Formula, Symmetry, Case, Method, Remark, Result, lab value
BiCuK2Br6, "Fm-3m, cubic", -, GGA-PBE, -, average electron effective mass 0.28 m_e, -
Hf2N2O, "C2/m, monoclinic", -, MACE-MPA-0 (machine-learned potential), -, energy difference ΔE with respect to the C2/c phase 19.82 meV per atom, -
hcp Tc, "P6_3/mmc, hexagonal", at a pressure of 5 GPa, SCAN, -, atomic volume 13.9 Å³/atom, Tc (P63/mmc) at ambient pressure: volume 14.30 Å³/atom (diffraction)
ZrAl2BaO6, "R32, rhombohedral", -, GGA-PBE, -, atomic volume 11.1 Å³/atom, -
W2Se3Te, -, "sheet, +3% uniaxial strain in its plane, at right angles to a shortest lattice vector", GGA-PBEsol, doubtful, electron affinity (EA) 3.89 eV, -
MoTi, "Cmmm, orthorhombic", "[100], [010] shear strain component = +2.4%", PET-MAD-S 1.6 (machine-learned potential), -, energy relative to the unstrained structure 1.542 meV per atom; tangential stress 1.283 GPa, -
TiZrHfN3, "P3m1, trigonal", -1.2% biaxial strain parallel to (0001), r²SCAN, -, a-axis length 3.120 Å; length of lattice vector c 7.770 Å; mass per unit volume 9.117 g/cm³; mean nearest-neighbor separation 2.193 Å; shortest N–neighbor distance in the first coordination shell 2.138 Å; longest N–neighbour distance in the first coordination sphere 2.297 Å, -
NaLaZr2O6, P4/mmm, -, GGA-PBEsol, -, heat of formation -3.21 eV atom⁻¹, -
rock-salt CdTe, "Fm-3m, cubic", +0.5% biaxial strain parallel to (001), r²SCAN, doubtful, density of states at the Fermi level 0.402 states/eV per atom, -
Al2PAs, "P3m1, trigonal", +3.6% biaxial strain parallel to (0001), PET-MAD-S 1.6 (machine-learned potential), -, energy relative to the unstrained structure 29.16 meV per atom; mean in-plane stress σ∥ (positive = tensile) 5.662 GPa, -
Rh4TiScLi2, "R-3m, rhombohedral", -, GGA-PBE, -, mass per unit volume 7.523 g/cm³; mean nearest-neighbor separation 2.596 Å; a-axis length 4.323 Å; length of lattice vector c 21.20 Å; average Ti-site bond length (8 nearest neighbors) 2.615 Å, -
TiFeBiPbO6, "Imm2, orthorhombic", +3% biaxial strain parallel to (001), mBJ, -, largest local spin magnetic moment μ_spin 4.058 μB, -
NbRhCoAg, Pmmm, +2% biaxial strain in the (001) plane, WC, -, mean density of states in a window of roughly ±0.2 eV centred on EF 0.273 states/eV per atom; average Fermi velocity 3.620 10⁵ m/s, -
TiSiC2, R3m, -1.5% biaxial strain in the (0001) plane, GGA-PBE, -, calculated direct band gap 1.361 eV, -
Sn2Co3Mn3, "P-4m2, tetragonal", -0.8% biaxial strain parallel to (001), GGA-PBEsol, -, net magnetic moment μ 1.50 μB per atom, -
MgAg2C2O6, "R-3, rhombohedral", -, GGA-PBEsol, -, min. optical phonon freq. at Γ (imag. as negative) 67.88 cm⁻¹; mean electronic dielectric constant ε∞ 3.733; isotropically averaged refractive index n(λ → ∞) 1.932, -
CoNaCs2F6, "Fm-3m, cubic", -, GGA-PBEsol, "doubtful: the average over energy may be far from the value at the Fermi level itself, and can even change the other way", mean density of states in a window of roughly ±0.2 eV centred on EF 0.756 states/eV per atom, -
In9ScLu2, "P-3m1, trigonal", -1.6% biaxial strain parallel to (11-20), GGA-PBE, -, atomic volume 23.8 Å³/atom, -
SnZrSe4, "Cmmm, orthorhombic", -, GGA-PBEsol, -, atomic volume 26.6 Å³/atom, -
Ru2SrBaO6, "Imm2, orthorhombic", -1% biaxial strain parallel to (001), SevenNet-l3i5 (machine-learned potential), -, atomic volume 12.9 Å³/atom, -
Bi5SbS9, -, freestanding sheet, GGA-PBE, -, a-axis length 6.988 Å; mean nearest-neighbor separation 2.747 Å; vertical distance between the top and bottom atoms 6.624 Å; shortest Sb–neighbor distance in the first coordination shell 2.586 Å; longest Sb–neighbour distance in the first coordination sphere 2.586 Å, -
Hf2ZrSi3N8, P1, -, r2SCAN+D3(BJ)-ATM, -, hole effective mass (harmonic mean over directions) 1.615 m_e, -
Sn2Cu3Co3, "R-3m, rhombohedral", -, PW91, -, mean density of states in a window of roughly ±0.2 eV centred on EF 0.679 states/eV per atom; degree of spin polarisation around EF -46.98 %; largest local spin magnetic moment μ_spin 1.544 μB, -
SnTiSr2O6, "Pmm2, orthorhombic", -, GW (G₀W₀@PBE), -, calculated bandgap energy 3.96 eV, -